1. Sc₃Ga, (10-10)-oriented slab, ca. 11 Å thick: HSE06 computed band gap 0.00 eV
2. BaAuO2 (R-3m), (11-20) surface, 10.4 Å film: WC computed band gap 0.00 eV
3. SrW2O6 (C2/m), (010) surface, 13.2 Å film: HSE06 computed band gap 2.65 eV
4. SrIrCoB2 (I-4m2), (100) surface, 3.7 Å film: HSE12s computed band gap 0.00 eV
5. monoclinic NbMoWSe₆ (Cm, monoclinic): vdW-DF2 computed band gap 0.00 eV
6. ScCrAs2 (R-3m), (11-20) surface, 3.8 Å film: PBEsol computed band gap 0.00 eV
7. tetragonal Sc₅Si₃(101) surface (I4/mcm, tetragonal), 4.8 Å slab: r2SCAN computed band gap 0.00 eV; vs measured: bulk Sc5Si3 (P63/mcm): band gap 0 eV (metallic, no gap)
8. Mg2AgGaSe4 (I-42m), (100) surface, 14.9 Å film: r2SCAN computed band gap 1.39 eV
9. tetragonal Ta₂Pt (I4/mcm, tetragonal): LDA computed band gap 0.00 eV
10. monoclinic InBiS₂ (C2/m, monoclinic): HSE06 computed band gap 0.00 eV
11. orthorhombic In₂BiTe(001) surface (Cmcm, orthorhombic), 6.1 Å slab: HSE06 computed band gap 0.00 eV
12. tetragonal La₅YAg₄(110) surface (P4/mmm, tetragonal), 10.6 Å slab: HISS computed band gap 0.00 eV
13. Mg2InBi (Pmmn), (001) surface, 10.5 Å film: r2SCAN computed band gap 0.00 eV
14. orthorhombic BiSbV₂O₈ (Pnc2, orthorhombic): M06-SX computed band gap 3.75 eV
15. monoclinic ScBiSe₃ (P2₁/m, monoclinic): PBEsol computed band gap 0.81 eV
16. trigonal RbCdSbCl₆ (P312, trigonal): optPBE-vdW computed band gap 3.43 eV
17. tetragonal PtCu(001) surface (I4₁/amd, tetragonal), 15.2 Å slab: WC computed band gap 0.00 eV
18. monoclinic barium molybdate (P2₁/m, monoclinic): HISS+SOC computed band gap 6.53 eV; vs measured: BaMoO4 (I41/a): band gap 4.43 eV (Urbach fit of absorption edge)
19. PtCuAl, (110)-oriented slab, ca. 8 Å thick: HISS computed band gap 0.00 eV
20. Sr7PbO8 (Fm-3m): GW (G₀W₀@PBEsol) computed band gap 4.09 eV
21. orthorhombic ZrNiSi₂(001) surface (Cmcm, orthorhombic), 7.6 Å slab: HISS computed band gap 0.00 eV
22. orthorhombic Zr₆NO₂ (Pnnm, orthorhombic): HSE06 computed band gap 0.00 eV
23. monoclinic W₂NiP₃(100) surface (C2/m, monoclinic), 6.1 Å slab: HSE06 computed band gap 0.00 eV
24. orthorhombic PuZnPd (Imma, orthorhombic): PBEsol computed band gap 0.00 eV
25. CoRh₂Te₄, (001)-oriented slab, film thickness ~12 Å, plane indexed on the ordered lattice: HSE06 computed band gap 0.00 eV
26. tetragonal BaZnSe₂(101) surface (P4₂/m, tetragonal), 4.3 Å slab: HSE03+SOC computed band gap 2.77 eV
27. Ca₄Al₂N, (110)-oriented slab, approximately 8 Å thick, indexed in the ordered unit cell, with Sr on the outermost Ca sites: HSE06 computed band gap 0.00 eV
28. ThAu2In (Fm-3m), (110) surface, 12.5 Å film: HSE06 computed band gap 0.00 eV
29. monoclinic Ti₄CN₃(010) surface (P2/c, monoclinic), 12.0 Å slab: HSE06 computed band gap 0.00 eV
30. orthorhombic Lu₂AuCu (Pmc2₁, orthorhombic): HSE06 computed band gap 0.00 eV
31. Ruddlesden–Popper NaLaTiO₄(100) surface, 7.5 Å slab: HSE12s computed band gap 4.83 eV
32. orthorhombic Y₇Pt₂Se₂ (Imm2, orthorhombic): HSE06 computed band gap 0.00 eV